First-principles data

alpha-cristobalite SiO2 (space group P41212, tetragonal) (+3% biaxial strain in the (110) plane) was studied in Tersoff (force field), where its volume per atom equals 15.8 A^3/atom. In experiments on unstrained SiO2 (P41212), the volume is 14.27 Å³/atom (296 K, diffraction).
TaNb3C2N2 (space group Pmm2) (+1.5% biaxial strain in the (001) plane) was studied in BLYP, where its volume per atom equals 12.0 A^3/atom.
ZrSi5C6 (space group P3m1, trigonal) (on the lattice of TiSi5C6) was studied in PBEsol, where its average nearest-neighbor distance ⟨d_NN⟩ equals 1.878 Å and its mean distance d_avg of the 4 nearest atoms from the Zr site equals 2.083 Å.
Ga2InN3 (space group P63mc) was studied in LDA, where its calculated band gap equals 0.44 eV.